In the lab, Tl2CdSnSe4 (I-42m) shows a = 8.049, c = 6.857 Å (polycrystal, powder X-ray diffraction).
Q: What does r2SCAN+D3 give for Tl2CdSnSe4 [I-42m]?
A: The a-axis length is 8.062 Å and the c is 6.889 Å.

As measured, GdRu2 (P63/mmc) has a = 5.276, c = 8.904 Å (MgZn2 type (C14)).
Q: What does PBE+D3 give for GdRu2 [P63/mmc]?
A: The a-axis length is 5.229 Å and the c is 8.867 Å.

As measured, BeCl2 (Ibam) has a = 5.285, b = 9.807, c = 5.227 Å (diffraction, on the paper's own axes).
Task: estimate the vdW-DF2 result for α-BeCl2.
Answer: a-axis length 5.263 Å, b lattice parameter 9.848 Å and c 5.334 Å

In experiments on LaNi (Cmcm), a = 3.907, b = 10.81, c = 4.396 Å (on the paper's own axes).
Task: estimate the revPBE result for LaNi [Cmcm].
Answer: a-axis length 3.894 Å, b lattice parameter 11.028 Å and c 4.414 Å

Experiment gives FeSO4·H2O (C2/c) a = 7.086, b = 7.55 Å (295 K, synchrotron powder X-ray diffraction, on the paper's own axes).
Q: What does revTPSS give for szomolnokite (FeSO4·H2O) [C2/c]?
A: The a-axis length is 6.946 Å, the b lattice parameter is 7.839 Å, the c is 7.677 Å and the unit-cell angle β is 115.36 °.

Experiment gives AlH3 (R-3c) a = 4.449, c = 11.804 Å (powder).
Q: What does rev-vdW-DF2 give for α-alane (AlH3)?
A: The a-axis length is 4.425 Å and the c is 11.837 Å.

When AuCsI3 (I4/mmm) is measured, a = 8.285, c = 12.085 Å (tetragonal distorted perovskite, single crystal, 298 K, single-crystal X-ray diffraction).
Task: estimate the r2SCANh result for mixed-valence perovskite AuCsI3.
Answer: a-axis length 8.373 Å and c 12.273 Å

Task: estimate the r2SCAN+D4 result for Co2Na7O6 [C2/c].
Answer: a-axis length 14.511 Å, b lattice parameter 5.695 Å, c 10.474 Å and unit-cell angle β 105.35 °

Q: What does PBEsol give for NaAsS2 [P21/c]?
A: The a-axis length is 5.812 Å, the b lattice parameter is 11.325 Å, the c is 5.506 Å and the unit-cell angle β is 91.55 °.

In the lab, LaN (Fm-3m) shows a = 5.3 Å (NaCl type).
Q: What does BEEF-vdW give for rock-salt LaN [Fm-3m]?
A: The a-axis length is 5.327 Å.

Experimentally, Zn2Hf (Fd-3m) has a = 7.32 Å (experimental value quoted from Drašner and Blažina).
Q: What does r2SCAN+D3 give for cubic Laves phase Zn2Hf?
A: The a-axis length is 7.243 Å.

Measurements on InPd (Pm-3m) find a = 3.22 Å (CsCl type).
Task: estimate the r²SCAN result for CsCl-type InPd.
Answer: a-axis length 3.267 Å

Experimentally, MgO2H2 (P-3m1) has a = 3.14, c = 4.76 Å (four-circle X-ray diffraction).
Q: What does revTPSS give for brucite MgO2H2?
A: The a-axis length is 3.160 Å and the c is 4.694 Å.

Task: estimate the r2SCAN0 result for BaPdI4O12 [P1].
Answer: a-axis length 5.807 Å, b lattice parameter 7.332 Å, c 8.089 Å, α 105.29 °, unit-cell angle β 94.38 ° and lattice angle γ 112.51 °

In the lab, Al3Zr (I4/mmm) shows a = 4.01, c = 17.3 Å (D0_23).
Q: What does r2SCAN0 give for tetragonal Al3Zr?
A: The a-axis length is 3.988 Å and the c is 17.190 Å.

In the lab, LiBa4Ta3O12 (P63mc) shows a = 5.802, c = 19.085 Å (8H perovskite).
Q: What does PBEsol give for LiBa4Ta3O12 [P63mc]?
A: The a-axis length is 5.762 Å and the c is 19.029 Å.